Crystal	Symmetry	System	Functional	Remark	Result	expt.
monoclinic AlNbO4	C2/m	biaxially strained by +2% in the (001) plane	LDA	-	energy relative to the unstrained cell 11.23 meV/atom; mean in-plane stress, positive in tension 7.479 GPa	-
Ti2NbAl5	Pmmm	-	r2SCAN	-	volume 16.0 Å³/atom	-
monoclinic Br4 Cl2 Rb2 Zr1	C2/m	-	r2SCAN	doubtful	electron effective mass 2.19 m_e	-
trigonal C2 Ga2 Mo3 Zr1	P3m1	-	r2SCAN+SOC	-	formation energy -0.34 eV/atom	-
hexagonal La2 Lu1 O6 Y1	P-6m2	-	MS0	-	volume 20.2 Å³/atom	-
cubic Ag3 Mg4 Pt1 Sb4	P-43m	-	r2SCAN-L	doubtful	energy of mixing from MgPtSb and MgAgSb in the F-43m structure -5.106 meV/atom	-
hexagonal Cd1 Mo1 N2	P6_3mc	-	PBEsol	-	lowest optical phonon at the zone centre (negative if imaginary) 33.93 cm⁻¹	-
orthorhombic Ag1 Li1 S1	Cmme	-	PBEsol	-	lowest optical phonon at the zone centre (negative if imaginary) 45.38 cm⁻¹; mean electronic relative permittivity 5.968; long-wavelength refractive index (mean over directions) 2.443	-
orthorhombic Ag1 Cu1 Sn1 Y2	Amm2	P = 6 GPa	PET-OMAD-S (machine-learned potential)	-	lowest optical phonon at the zone centre (negative if imaginary) 91.44 cm⁻¹	-
CaFeOS	P21	+1.2% biaxial strain in the (100) plane	r2SCAN	-	volume 17.8 Å³/atom	unstrained CaFeOS (P63mc): volume 17.29 Å³/atom (293 K, diffraction)
tetragonal Ba1 Hf1 O6 Pb2	P4mm	-	PBEsol0	-	volume 14.5 Å³/atom	-
tetragonal Be2 Cd2 Mg1 Te5	I-4m2	shear strain of +2.25% between the [001] and [110] directions	HSE06	-	calculated smallest direct gap 2.442 eV	-
hexagonal B1 Fe6 Si2	P-62m	-	r2SCAN-L	-	magnetic moment 1.40 μB/atom	-
monoclinic Cd3 Se4 Te1 Zn2	Cm	P = 6 GPa	HSE06	-	volume 25.2 Å³/atom	-
monoclinic wolframite-type CuWO4	-	-	LDA	not the ground state	density of states within about 0.4 eV of the Fermi level 0.418 states/eV per atom; spin polarisation near the Fermi level -25.18 %; largest spin moment on one atom 0.463 μB	CuWO4 (P-1): ordered moment 0.67 μB (for Cu)
monoclinic Al2 In1 N6 Sc2 Y1	Cm	shear strain of +4.5% between the [001] and [010] directions	PBEsol	-	static dielectric constant 43.4	-